Calculated properties

Experimentally, Sc3InN (Pm-3m) has a volume of 17.60 Å³/atom (diffraction). WC gives inverse perovskite Sc3InN an average volume per atom of 17.2 A^3/atom.

optPBE-vdW predicts that TaAsO5 (space group P4/nmm) (-1.2% uniaxial strain along [110]) has an average volume per atom of 13.2 A^3/atom.

WC predicts that Cr2 V1 (space group Fd-3m, no. 227) has an average volume per atom of 12.2 A^3/atom.

rVV10 predicts that MoTeS4 (space group P2/m) has an average volume per atom of 22.7 A^3/atom.

PET-OMat-S (machine-learned potential) gives K6 O2 S1 (space group P-31m, no. 162) an average volume per atom of 31.7 A^3/atom.

In experiments on C1 Nb1 (Fm-3m), the volume is 11.16 Å³/atom (diffraction). TM predicts that C1 Nb1 (space group P-62m, no. 189) has an average volume per atom of 12.0 A^3/atom.

In the lab, LiAlSi (F-43m) shows a volume of 17.38 Å³/atom (diffraction). PET-MAD-S 1.6 (machine-learned potential) gives half-Heusler LiAlSi an average volume per atom of 17.2 A^3/atom.

Experimentally, unstrained Ag (Fm-3m) has a volume of 17.06 Å³/atom (diffraction). WC gives Ag (-1% uniaxial strain along [110]) an average volume per atom of 16.8 A^3/atom.

DFT (r2SCAN) gives H2 Hf1 S1 (space group R3m, no. 160) an average volume per atom of 11.0 A^3/atom.

hybrid DFT (HSE06) predicts that YSc2Rh3Ni6 (space group C2/m) (remark: doubtful: it relaxed to a cell whose proportions differ from the given one's by over 8%) has an average volume per atom of 14.4 A^3/atom.

DFT (LDA) predicts that Ag1 C4 In1 N4 (space group P-43m, no. 215) (at 3 GPa) has an average volume per atom of 22.8 A^3/atom.

DFT-PBEsol gives Ba2 La1 O6 Ta1 (space group C2/m, no. 12) an average volume per atom of 15.8 A^3/atom.

In the lab, Cu2ZnSiS4 (Pmn21) shows a volume of 18.26 Å³/atom (296 K, diffraction). DFT (r2SCAN) predicts that Cu2ZnSiS4 (space group Pmn21) has an average volume per atom of 17.9 A^3/atom.

MACE-MPA-0+D3(BJ) (machine-learned potential) predicts that InAlS3 (space group C2/m) has an average volume per atom of 22.6 A^3/atom.

DFT-PBEsol predicts that Mg4 Se5 Zn1 (space group R3m, no. 160) (at 3 GPa) has an average volume per atom of 24.0 A^3/atom.

DFT (r2SCAN) gives Al7 Sn3 (space group C2/m, no. 12) an average volume per atom of 19.5 A^3/atom.

optB88-vdW predicts that Ba2 F6 Pb1 (space group Immm, no. 71) (-0.8% biaxial strain in the (010) plane) has an average volume per atom of 18.7 A^3/atom.

PET-OMAD-S (machine-learned potential) gives C2 Ge5 Sn1 (space group R3m, no. 160) (+0.75% biaxial strain in the (0001) plane) an average volume per atom of 18.6 A^3/atom.

DFT-PBEsol predicts that Al5 Ba1 (space group P6/mmm, no. 191) has an average volume per atom of 22.3 A^3/atom.

DFT (r2SCAN) predicts that LaAg2Al2 (space group I4/mmm) (at 3 GPa) has an average volume per atom of 20.8 A^3/atom.

DFT-PBEsol gives Ag2 Au1 Pd9 (space group P-3m1, no. 164) an average volume per atom of 15.0 A^3/atom.

optB88-vdW gives Nb1 Si2 Ta2 (space group P4/mbm, no. 127) an average volume per atom of 16.0 A^3/atom.

DFT-PBEsol gives PtNi2Ga (space group I-4m2) an average volume per atom of 12.3 A^3/atom.

DFT (r2SCAN) predicts that Ba1 Ra1 Se3 Sr1 (space group C2/m, no. 12) has an average volume per atom of 35.8 A^3/atom.